| crystal | space group | case | theory | theoretical band gap [eV] | lab value |
|---|---|---|---|---|---|
| CdTiO3 | Cmc21 | - | SCAN+rVV10 | 2.5 | CdTiO3 (Pnma): band gap = 2.8 eV (powder, diffuse reflectance) |
| Ta$_2$CoRu$_5$ | I4/mmm | - | PBEsol+DMFT | 0.0 | - |
| Rh$_3$Ni$_2$ | C2/m | - | r2SCAN meta-GGA | 0.0 | - |
| BaFe$_2$PAs | I4mm | - | HSE06 hybrid DFT | 0.0 | - |
| MoNi$_5$ | Cmmm | 2 GPa | r2SCAN+SOC | 0.0 | - |
| Cu3Au-type Ni$_3$In | - | - | HISS | 0.0 | Ni3In (P63/mmc): band gap = 0 eV (a metal, no gap) |
| SrYAuS$_3$ | Cmcm | - | DFT (PBEsol) | 1.5 | - |
| YInO$_2$S | P4mm | - | HSE06 hybrid DFT | 3.3 | - |
| YGaH$_6$ | R-3m | ε$_{biax}$ = +1% in the (0001) plane | HSE06 hybrid DFT | 0.0 | - |
| CaNi2Si | R-3m | - | M06-SX | 0.0 | - |
| Cs$_2$Na$_2$ZrS$_3$Se | P1 | with the lattice vectors of Cs$_2$Ag$_2$ZrS$_3$Se | r2SCAN meta-GGA | 3.1 | - |
| rock-salt GaTe | Fm-3m | - | optB88-vdW | 0.0 | GaTe (monoclinic layered, C2/m): band gap = 1.66 eV (photoluminescence) |